DFT results

| Compound | Space group | System | Theory | Remark | Calculated band gap [eV] | expt. |
|---|---|---|---|---|---|---|
| Rb2PbI4 | C2/m | - | mTASK | - | 3.97 | - |
| Mn-Co-Al-Ga compound MnCo2Al2Ga2 | P4mm, no. 99 | - | DFT (LDA) | - | 0.00 | - |
| HfSn4Se10 | P-3m1 | - | sX-LDA | - | 0.85 | - |
| Cr-Ru compound Cr5Ru3 | Cmmm, no. 65 | - | LDA (VWN) | - | 0.00 | Cr5Ru3 (phase not stated): band gap 0 eV (a metal, no gap) |
| BaLuP2O8 | P-3m1, no. 164 | - | r2SCAN+SOC | - | 0.00 | - |
| lithium lutetium oxide (LiLuO2) | I4_1/amd, no. 141 | (110)-plane biaxial strain: +1.5% | r2SCANh | - | 5.38 | - |
| Cu4InGaAl2S8 | Amm2, no. 38 | +2% strain applied along the [100] axis | DFT-HSE06 | - | 1.86 | - |
| Rb2NaNF6 | Fm-3m | on the lattice of Cs2NaNF6 | evGW0@r2SCAN | - | 6.06 | - |
| Mg-Zr-Pd compound MgZrPd2 | P4/mmm, no. 123 | - | DFT-HSE06 | - | 0.00 | - |
| Sc2In2GaN5 | R-3m | - | AM05 | - | 1.60 | - |
| sodium copper nitride (Na5CuN2) | I4/mmm, no. 139 | at a pressure of 4 GPa | vdW-DF3-opt1 | - | 0.00 | - |
| magnesium cadmium zinc sulfide (Mg3Cd2ZnS6) | P3m1, no. 156 | - | M06-SX | - | 2.98 | - |
| Cd4S2SeTe | P3m1 | - | PBE0 | - | 1.33 | - |
| BaAs2O6 | C2/c, no. 15 | uniaxially strained by +1.5% along [001], zero transverse strain | DFT-r2SCAN | - | 3.62 | - |
| vanadium manganese silicide (VMn2Si) | P4/mmm, no. 123 | - | DFT-PBEsol | - | 0.00 | - |
| samarium nickel zinc oxide (Sm2NiZnO6) | C2/m, no. 12 | - | DFT-HSE06 | doubtful | 2.26 | - |
| magnesium cadmium telluride (MgCd3Te4) | I-42m, no. 121 | - | r2SCANh | - | 2.09 | - |
| Ni-Zn-Pt-Cu compound Ni3Zn2PtCu9 | Cm, no. 8 | - | DFT-HSE06 | - | 0.00 | - |
| Pt3Ni5Ge3Si5 | Cm, no. 8 | at a pressure of 6 GPa | HISS | - | 0.00 | - |
| Ta-Mo-Au-Al compound TaMoAuAl5 | Pmm2, no. 25 | (100)-plane biaxial strain: +0.5% | r2SCAN+SOC | - | 0.00 | - |
| copper strontium tin selenide (Cu2SrSnSe4) | I-42m, no. 121 | at a pressure of 6 GPa | DFT-HSE06 | - | 0.64 | - |
| Hf-Fe-Pd compound HfFe2Pd9 | P4/mmm, no. 123 | (110)-plane biaxial strain: +2% | DFT-HSE06 | - | 0.00 | - |
| C6H9N3O2 | P2_1, no. 4 | - | HSE12s | - | 5.52 | - |
| cadmium iodide (CdI3) | C2, no. 5 | under biaxial strain of +2.4% in the (100) plane, other dimensions fixed | DD-r2SCANH | - | 3.58 | - |
| iron silver oxide (FeAgO4) | I-4, no. 82 | (100)-plane biaxial strain: +1.6% | DFT-r2SCAN | - | 0.00 | - |
| trirutile-type magnesium tantalate | - | -1.5% strain applied along the [110] axis | DFT-r2SCAN | - | 3.44 | unstrained MgTa2O6 (P42/mnm): band gap 4.28 eV (absorption edge in optical transmission) |
| MgNb3Ir2NiIn2 | Amm2 | on the lattice of MgZr3Ir2NiIn2 | DFT-HSE06 | - | 0.00 | - |
| Ca2SnSiP4 | I-4 | on the lattice of Cd2SnSiP4 | SCAN0 | - | 3.16 | - |
| Au2Al2SeS3 | C2, no. 5 | using the Ag2Al2SeS3 cell parameters | DFT-r2SCAN | - | 2.21 | - |
| LaAlSiO | P6_3mc, no. 186 | at a pressure of 2.5 GPa | r2SCAN0 | - | 1.77 | - |
| Li4In2Al2Se3S5 | P1 | -0.5% biaxial strain in the (100) plane | DFT-HSE06 | - | 3.68 | - |
| BaCaCuZn4Ge3 | P-4m2, no. 115 | - | HSEsol | - | 0.00 | - |